Computed values

MACE-MPA-0 (machine-learned potential) gives AlInCoRh in #216 a lowest zone-center optical phonon frequency (negative if imaginary) of 177.7 cm-1. MACE-MPA-0 (machine-learned potential) predicts that Nb5CrMn6 in Immm has a G_VRH of 70.46 GPa, a Young's modulus (Voigt–Reuss–Hill average) of 190.1 GPa, a Voigt-Reuss-Hill Poisson ratio ν_VRH of 0.349, a polycrystalline P-wave velocity of 6.038 km/s, a vt (polycrystal) of 2.909 km/s and a Debye temperature ΘD from the average sound velocity of 403.4 K. HSE gives PtNb in #221 a formation enthalpy of -0.33 eV/atom. BEEF-vdW predicts that ZnCd3Se4 in #160 has a harmonic average of the effective mass of holes over crystal directions of 0.166 m_0. SevenNet-l3i5 (machine-learned potential) predicts that VTa3O8 in #121 has a volume per atom of 10.7 Å3/atom. optPBE-vdW gives PbBa in #2 a DOS near EF (about ±0.2 eV) of 0.466 states/eV per atom. GGA-PBEsol predicts that PbGaPt2Mg4 in #187 (remark: doubtful: two programs disagree under PBEsol) has a real part of the complex refractive index at 193 nm of 0.965. PET-MAD-S 1.6 (machine-learned potential) predicts that Ge4Se3Te in R3m has a stiffness matrix element C11 of 36.47 GPa, a stiffness matrix element C12 of 57.38 GPa, a stiffness matrix element C13 of 4.38 GPa, a stiffness matrix element C33 of 30.73 GPa and a stiffness matrix element C44 of 12.53 GPa. HSEsol predicts that Bi3Ca7O2 in #139 (+2.4% (001) biaxial strain) (remark: doubtful) has a strain energy per atom of 6.011 meV atom⁻¹. GGA-PBEsol predicts that Ga2Ni in #123 has a formation enthalpy of -0.31 eV/atom. QSGW predicts that TiBi2CaO6 in #146 has a calculated lowest direct bandgap of 4.899 eV and a median optical transition energy of 7.935 eV. HSE predicts that CaPdAl2Ge in I4mm has a DOS near EF (about ±0.2 eV) of 0.181 states/eV per atom. BLYP gives GaIr2Mn2Ti2Si in #21 (magnetic ordering: UUD) a net spin moment of 0.00 μB per atom. r²SCAN predicts that Al3GaIn3P7 in #160 has a calculated band gap Eg of 1.51 eV. GGA-PBEsol gives Lu4CaSrO8 in #38 a harmonic average of the effective mass of holes over crystal directions of 1.349 m_0. PBEsol+DMFT gives Cu6RhMn in #69 a highest long-lived on-site d-electron moment in the paramagnetic (PM) phase of 3.647 μ_B and a largest instantaneous d-shell magnetic moment of 3.770 μ_B. MACE-MPA-0 (machine-learned potential) predicts that Ba4Co in Pm-3m has a volume per atom of 50.7 Å3/atom. GGA-PBEsol gives Ga2ScBN4 in #160 a conduction-band effective mass of 0.26 m_0. AM05 gives cubic GeTiO3 an onset of the high-absorption region (α ≥ 10/μm) of 2.745 eV, a power reflection coefficient at 589 nm of 32.84 %, a real part of the complex refractive index at 589 nm of 3.684, an imaginary refractive index (589 nm) of 0.035, a real part of the complex refractive index at 193 nm of 1.443 and an imaginary refractive index (193 nm) of 2.371. r²SCAN predicts that AlZn3La in #107 (+1.6% strain applied along the [110] axis) has a DOS near EF (about ±0.2 eV) of 0.400 states/eV per atom, a strain energy per atom of 1.493 meV atom⁻¹ and an applied uniaxial stress (σ > 0 for tension) of 1.528 GPa. optB86b-vdW predicts that krypton (Kr) in #229 has an energy relative to fcc of 5.93 meV atom⁻¹. r2SCAN+rVV10 predicts that carbon dioxide (CO2) in #136 (at 6 GPa) has a volume per atom of 10.6 Å3/atom. Measurements on CO2 (Pa-3) at ambient pressure find a volume of 14.82 Å³/atom (150 K, diffraction). r²SCAN predicts that Al8Ga2P4Sb5As in #5 (-1% (001) biaxial strain) has a harmonic average of the effective mass of holes over crystal directions of 0.235 m_0, a strain energy per atom of 1.757 meV atom⁻¹ and a ⟨σ∥⟩ (tension positive) of -1.129 GPa. rVV10 predicts that MnPt5Zn4 in P4/mmm has a stiffness matrix element C13 of 140.4 GPa, a stiffness matrix element C33 of 201.8 GPa, a stiffness matrix element C44 of 73.16 GPa, a maximum local spin moment of 3.848 μ_B, an E_MAE (easy axis > 0) of 0.184 meV atom⁻¹ and a volumetric magnetocrystalline anisotropy Kmc (positive for easy axis, negative for easy plane) of 1.965 MJ/m³. r²SCAN gives NbCuO3 in #14 (+2% (001) biaxial strain, out-of-plane dimension fixed) an onset of the high-absorption region (α ≥ 10/μm) of 1.533 eV, a power reflection coefficient at 589 nm of 33.47 %, a real part of the complex refractive index at 589 nm of 3.017, an imaginary refractive index (589 nm) of 1.415, a real part of the complex refractive index at 193 nm of 1.935 and an imaginary refractive index (193 nm) of 1.496. r²SCAN gives AuTiB in #164 a formation enthalpy of -0.70 eV/atom. PBEsol+DMFT gives Pt2VTiSe8 in #10 (in the ZrVPt2Se8 lattice) a calculated band gap Eg of 0.00 eV. HSE predicts that NiCrF6 in #148 has a net spin moment of 0.00 μB per atom. LDA gives MgSn2O3 in #31 a conduction-band effective mass of 0.42 m_0. MACE-MPA-0 (machine-learned potential) predicts that Os2YGeP in #107 has a lowest zone-center optical phonon frequency (negative if imaginary) of 77.50 cm-1. SevenNet-l3i5 (machine-learned potential) gives K3SiF7 in #127 a volume per atom of 15.7 Å3/atom. HISS predicts that Sn4CuNi2Co in #156 has a calculated band gap Eg of 0.00 eV.